How well do first-principles methods describe L21 ScPd2Ga?

Lattice constant a: calculated: DFT-PBEsol 6.297 Å; DFT-r2SCAN 6.337 Å | experiment: 6.346 Å (quoted from Dwight and Kimball); 6.331 Å (polycrystal, Guinier powder XRD)
Volume: calculated: vdW-DF2 17.9 Å³/atom; DFT-PBEsol 15.6 Å³/atom; MS2 15.77 Å³/atom; DFT-r2SCAN 15.9 Å³/atom; DFT (LDA) 15.13 Å³/atom; SevenNet-l3i5 (machine-learned potential) 16.37 Å³/atom; PET-OMAD-S (machine-learned potential) 15.57 Å³/atom; rev-vdW-DF2 16.07 Å³/atom; r2SCAN+rVV10 15.71 Å³/atom; DFT-PBE 16.31 Å³/atom | experiment: 15.97 Å³/atom (diffraction)